formula  space group  expt.  functional  remark  result
NiCr2O4  Fd-3m  saturation moment per atom = 0.0457 μB (spinel); NiCr2O4 (Fddd): ordered moment = 1.83 μB (for Ni, 2 K, neutron powder diffraction)  PBE  -  maximum local magnetic moment 2.29 Bohr magnetons; volume magnetization μ_0M 0.64 T; magnitude of the spin polarisation P at the Fermi energy 100 %; magnetic energy difference ΔE = E_other − E_FM (lowest-energy other order) -184 meV per magnetic atom
ZrVSe2  P21/m  -  r2SCAN  -  maximum local magnetic moment 2.33 Bohr magnetons; volume magnetization μ_0M 0.00 T; magnitude of the spin polarisation P at the Fermi energy 0.0 %; magnetic energy difference ΔE = E_other − E_FM (lowest-energy other order) -123 meV per magnetic atom
FeCrCl4  P-1  -  r2SCAN+U  -  maximum local magnetic moment 3.59 Bohr magnetons; volume magnetization μ_0M 0.00 T; magnetic energy difference ΔE = E_other − E_FM (lowest-energy other order) -9 meV per magnetic atom
Mn₂Ba₂O₅  Pbam, No. 55  -  r2SCAN+U+rVV10  -  maximum local magnetic moment 3.22 Bohr magnetons; volume magnetization μ_0M 0.00 T; magnetic energy difference ΔE = E_other − E_FM (lowest-energy other order) -23.8 meV per magnetic atom
VGa3  C2/m  -  r2SCAN  -  maximum local magnetic moment 1.37 Bohr magnetons; volume magnetization μ_0M 0.00 T; magnitude of the spin polarisation P at the Fermi energy 0.0 %; magnetic energy difference ΔE = E_other − E_FM (lowest-energy other order) -316 meV per magnetic atom
Eu₂SF₂  P3̄m1, No. 164  -  r2SCAN  the magnetic order is undecided  maximum local magnetic moment 6.72 Bohr magnetons; volume magnetization μ_0M 1.63 T; magnetic energy difference ΔE = E_other − E_FM (lowest-energy other order) 0.0 meV per magnetic atom
Co₂F₃  C2/c, No. 15  -  r2SCAN+U  the magnetic order is undecided  maximum local magnetic moment 2.62 Bohr magnetons; volume magnetization μ_0M 0.00 T; magnetic energy difference ΔE = E_other − E_FM (lowest-energy other order) -7 meV per magnetic atom
Ni₂RbCsF₆  Fm3̄m, No. 225  -  HSE06  -  maximum local magnetic moment 1.77 Bohr magnetons; volume magnetization μ_0M 0.00 T; magnetic energy difference ΔE = E_other − E_FM (lowest-energy other order) -52 meV per magnetic atom
PdKO  Cmme, No. 67  -  vdW-DF3-opt2  the magnetic order is undecided  maximum local magnetic moment 0.07 Bohr magnetons; volume magnetization μ_0M 0.04 T; magnitude of the spin polarisation P at the Fermi energy 39 %; magnetic energy difference ΔE = E_other − E_FM (lowest-energy other order) 2 meV per magnetic atom
Nb₂MnS₄  Pnnm, No. 58  -  r2SCAN+rVV10  -  maximum local magnetic moment 4.10 Bohr magnetons; volume magnetization μ_0M 0.00 T; magnetic energy difference ΔE = E_other − E_FM (lowest-energy other order) -77 meV per magnetic atom
CrRb₃O₄  P2₁, No. 4  -  r2SCAN+U  the magnetic order is undecided  maximum local magnetic moment 0.77 Bohr magnetons; volume magnetization μ_0M 0.07 T; magnetic energy difference ΔE = E_other − E_FM (lowest-energy other order) 0.0 meV per magnetic atom
CoTlBr₃  R3̄c, No. 167  -  r2SCAN+rVV10  -  maximum local magnetic moment 2.50 Bohr magnetons; volume magnetization μ_0M 0.00 T; magnetic energy difference ΔE = E_other − E_FM (lowest-energy other order) -131 meV per magnetic atom
VMnLiO₅  P1̄, No. 2  -  PBEsol  -  maximum local magnetic moment 2.10 Bohr magnetons; volume magnetization μ_0M 0.00 T; magnetic energy difference ΔE = E_other − E_FM (lowest-energy other order) -108 meV per magnetic atom
EuLi₂SiO₄  P3₁21, No. 152  -  r2SCAN  -  maximum local magnetic moment 6.77 Bohr magnetons; volume magnetization μ_0M 0.91 T; magnetic energy difference ΔE = E_other − E_FM (lowest-energy other order) 1 meV per magnetic atom
Ag₂K₃O₄  C2/m, No. 12  -  HSE06  -  maximum local magnetic moment 0.41 Bohr magnetons; volume magnetization μ_0M 0.00 T; magnetic energy difference ΔE = E_other − E_FM (lowest-energy other order) -14 meV per magnetic atom
CrWO3F3  R3  -  r2SCAN  -  maximum local magnetic moment 2.31 Bohr magnetons; volume magnetization μ_0M 0.00 T; magnetic energy difference ΔE = E_other − E_FM (lowest-energy other order) -11 meV per magnetic atom
MgFeO₃H  P3m1, No. 156  -  r2SCAN+rVV10  -  maximum local magnetic moment 3.47 Bohr magnetons; volume magnetization μ_0M 0.00 T; magnetic energy difference ΔE = E_other − E_FM (lowest-energy other order) -250.1 meV per magnetic atom
Mn₂NaRbN₂  P4/nmm, No. 129  -  r2SCAN  -  maximum local magnetic moment 2.75 Bohr magnetons; volume magnetization μ_0M 0.00 T; magnitude of the spin polarisation P at the Fermi energy 0.0 %; magnetic energy difference ΔE = E_other − E_FM (lowest-energy other order) -188 meV per magnetic atom
CoLi₂Br₂Cl₂  Cmmm, No. 65  -  r2SCAN+rVV10  -  maximum local magnetic moment 2.58 Bohr magnetons; volume magnetization μ_0M 0.00 T; magnetic energy difference ΔE = E_other − E_FM (lowest-energy other order) -6 meV per magnetic atom
NiAgK₃O₃  I4mm, No. 107  -  r2SCAN  -  maximum local magnetic moment 1.25 Bohr magnetons; volume magnetization μ_0M 0.00 T; magnetic energy difference ΔE = E_other − E_FM (lowest-energy other order) -7 meV per magnetic atom
V₂As  Pmmn, No. 59  -  PBEsol  -  maximum local magnetic moment 0.46 Bohr magnetons; volume magnetization μ_0M 0.00 T; magnitude of the spin polarisation P at the Fermi energy 0.0 %; magnetic energy difference ΔE = E_other − E_FM (lowest-energy other order) -5 meV per magnetic atom
OsFe₃O₈  P3̄m1, No. 164  -  r2SCAN+U  -  maximum local magnetic moment 3.86 Bohr magnetons; volume magnetization μ_0M 1.27 T; magnitude of the spin polarisation P at the Fermi energy 98 %; magnetic energy difference ΔE = E_other − E_FM (lowest-energy other order) 12 meV per magnetic atom
ZnFe₃Hf₂  P6₃/mmc, No. 194  -  r2SCAN  -  maximum local magnetic moment 2.37 Bohr magnetons; volume magnetization μ_0M 0.00 T; magnitude of the spin polarisation P at the Fermi energy 0.0 %; magnetic energy difference ΔE = E_other − E_FM (lowest-energy other order) -37 meV per magnetic atom
W2MnFe3  P63/mmc  -  r2SCAN  -  maximum local magnetic moment 2.97 Bohr magnetons; volume magnetization μ_0M 0.33 T; magnitude of the spin polarisation P at the Fermi energy 21 %; magnetic energy difference ΔE = E_other − E_FM (lowest-energy other order) -58 meV per magnetic atom